Simulation summary

rhombohedral ordered AlP₀.₆As₀.₄ [No. 160] / PET-OMat-S (machine-learned potential) / compression modulus: 75 GPa
tetragonal Ni₂AlFe [No. 123], keeping the Ni₂MnFe lattice / revPBE / magnetic moment: 0.84 Bohr magnetons per atom
orthorhombic BaSrFeF₆ [No. 41] / PBE+U / magnetic moment: 0.44 Bohr magnetons per atom
hexagonal Li₃N [No. 191], +0.5% (0001) biaxial strain / SevenNet-l3i5+D3(BJ) (machine-learned potential) / E_strain: 0.297 meV per atom / mean in-plane normal stress in the tension-positive convention: 0.889 GPa
orthorhombic ordered Hf₀.₅Ti₀.₅Se₂ [No. 65], uniaxially strained by +3% along [100] / DFT (r2SCAN) / unit cell dimension a: 9.099 Å / b lattice parameter: 8.946 Å / lattice parameter c: 3.664 Å / theoretical density: 6.037 g/cm³ / mean nearest-neighbor separation: 2.560 Å / minimum first-shell coordination distance d_min of Hf: 2.587 Å
TiW4 [C2/m] / DFT (LDA) / computed electronic band gap: 0.00 eV
orthorhombic PdNiGe₂ [No. 26], -1.5% (001) biaxial strain / PET-MAD-S 1.6 (machine-learned potential) / E_strain: 2.990 meV per atom / mean in-plane normal stress in the tension-positive convention: -2.212 GPa
monoclinic TaW₃Mo₃ [No. 8] / EAM (force field) / lowest zone-center optical phonon frequency (negative if imaginary): 88.48 cm-1
rhombohedral LiAlF₄ [No. 166], under 2.5 GPa / DFT-PBE / computed direct gap E_g,dir: 7.076 eV
monoclinic Li₂VNiS₄ [No. 12] / DFT-PBEsol / volume per atom: 14.7 A^3/atom
CdZnSSe [Pmm2] / DFT-PBEsol / arithmetic mean of the Voigt and Reuss shear moduli: 22.34 GPa / VRH-averaged elastic modulus E: 59.97 GPa / Poisson's ratio from the Hill-averaged bulk and shear moduli: 0.342 / longitudinal sound speed in the polycrystalline material: 4.262 km/s / transverse sound velocity v_t of the polycrystalline aggregate: 2.088 km/s
trigonal Cd₂AsBr [No. 156] / SevenNet-0 (machine-learned potential) / volume per atom: 33.0 A^3/atom
tetragonal Nb₄CN₂ [No. 139] / DFT (r2SCAN) / electronic DOS in a window of about ±0.2 eV centered on the Fermi energy: 0.437 states/eV per atom
Sr2GaSbO6 [P4/mmm] / DFT (r2SCAN) / volume per atom: 12.4 A^3/atom
cubic Li3Bi [Fm-3m], +2.4% biaxial strain in the (001) plane, other dimensions held / DFT-PBEsol / E_strain: 3.310 meV per atom / mean in-plane normal stress in the tension-positive convention: 1.414 GPa
TiSeTe, freestanding sheet / DFT (r2SCAN) / mean in-plane stiffness (2D Young's modulus): 65.35 N/m
trigonal W₃VS₇Se [No. 156] / hybrid DFT (HSE06) / magnetic moment: 0.08 Bohr magnetons per atom
orthorhombic HfTa [No. 65] / DFT-PBEsol / electronic DOS in a window of about ±0.2 eV centered on the Fermi energy: 1.690 states/eV per atom / average v_F: 4.033 10⁵ m/s
tetragonal La₂NiAl₇ [No. 109] / DFT-PBE / largest single-site spin moment (m_max): 0.000 Bohr magnetons
CuPt-ordered InSb₀.₅As₀.₅ / DFT-PBEsol / theoretical density: 5.651 g/cm³ / mean nearest-neighbor separation: 2.684 Å / unit cell dimension a: 4.455 Å / lattice parameter c: 21.86 Å / Sb-site bond length averaged over the 4 nearest neighbours: 2.784 Å
HfGe2 [Cmcm], +3% shear strain between [010] and [001] / PW91 / electronic DOS in a window of about ±0.2 eV centered on the Fermi energy: 0.243 states/eV per atom
trigonal ordered Mg₀.₅Zn₀.₅O [No. 156], uniaxially strained by -1.6% along [0001] / HSE06@PBE / computed direct gap E_g,dir: 3.501 eV; vs expt.: Mg0.5Zn0.5O (alloy, P63mc): band gap 4.5 eV (film)
ZnAl₂O₄ spinel [No. 227], -3% (001) biaxial strain / DFT-PBE (remark: without LO-TO splitting) / highest phonon wavenumber at q = 0 (without LO–TO splitting): 764 cm-1; vs expt.: unstrained ZnAl2O4 (Fd-3m): highest zone-centre phonon 758 cm⁻¹ (single crystal, Raman)
NiPt [R-3m] / DFT-PBE / formation enthalpy: -0.06 eV per atom; vs expt.: NiPt (P4/mmm): formation enthalpy -19 kJ/mol (298 K, calorimetry)